Computed values

CdAuKS2 [P2/c, No. 13], +1% strain along the [100] axis, no transverse cell relaxation / PBEsol / mh* (harmonic average over directions): 0.903 m₀ / total energy per atom referenced to zero strain: 0.149 meV per atom / axial stress under uniaxial loading (tensile positive): 0.354 GPa
hexagonal La2O2S [P-3m1] / LDA / average volume per atom: 19.0 Å³/atom; vs measured: volume 19.70 Å³/atom (diffraction)
ordered Sr3Sn0.5Si0.5O [P4/mmm, No. 123], using the Ca6SnSiO2 cell parameters / PBEsol / bulk modulus: 113 GPa
ordered Ga0.875Al0.125N [Cm, No. 8] / r2SCAN / mh* (harmonic average over directions): 0.571 m₀
Ag6Ta7 [R-3m, No. 166] / PBEsol / a-axis length: 5.184 Å / lattice parameter c: 28.74 Å / mass per unit volume: 14.25 g cm⁻³ / average nearest-neighbor distance: 2.688 Å
C8H32B6CrO2 [P21/c, No. 14], 1.5 GPa / TASK (remark: not the ground state; doubtful: the cells may be in different spin or electronic states, so their differences needn't come from the stated change) / effective mass of electrons: 8.25 m₀
Cu3SbTe4 [P-43m] / PBEsol / average volume per atom: 27.1 Å³/atom
La3Au2Sn4 [C2/m] / HSE06 / E_form: -0.86 eV atom⁻¹
Cu2Ni3Co [P3m1, No. 156], uniaxial strain ε = +1.2% along [11-20] / PET-OMat-S (machine-learned potential) / total energy per atom referenced to zero strain: 1.011 meV per atom / axial stress under uniaxial loading (tensile positive): 2.416 GPa
zinc gallate spinel / AM05 / mh* (harmonic average over directions): 1.628 m₀
B20-type manganese monogermanide, uniaxial strain ε = -3% along [001] / HSE06 / average DOS within approximately ±0.2 eV of the Fermi level: 0.365 states/eV per atom / spin polarisation in the vicinity of the Fermi level: -15.13 % / largest single-site spin moment (m_max): 3.034 μ_B; vs measured: unstrained MnGe (B20, P213): ordered moment 1.81 μB (for Mn, neutron powder diffraction)
Ge7C [P-43m, No. 215], +1.6% (111) biaxial strain, out-of-plane dimension fixed / r2SCAN / average DOS within approximately ±0.2 eV of the Fermi level: 0.074 states/eV per atom / total energy per atom referenced to zero strain: 6.110 meV per atom / average in-plane normal stress (+ tensile, − compressive): 3.193 GPa
Ti2CN [P-3m1, No. 164], ordered P-3m1 structure with 100% unlike-atom pairs / PET-OMat-S (machine-learned potential) / total energy with respect to the P-3m1 configuration with 33% unlike-atom pairs: -5.596 meV per atom
Au5Zr3 [P4/mmm, No. 123] / PBEsol / E_form: -0.61 eV atom⁻¹
Cu3NiPt4 [P4/mmm, No. 123], uniaxial strain ε = +1.5% along [100] / EAM (force field) / total energy per atom referenced to zero strain: 0.875 meV per atom / axial stress under uniaxial loading (tensile positive): 1.518 GPa
MgMnSe2 [P-4m2], at 3 GPa / TPSSh / largest single-site spin moment (m_max): 4.400 μ_B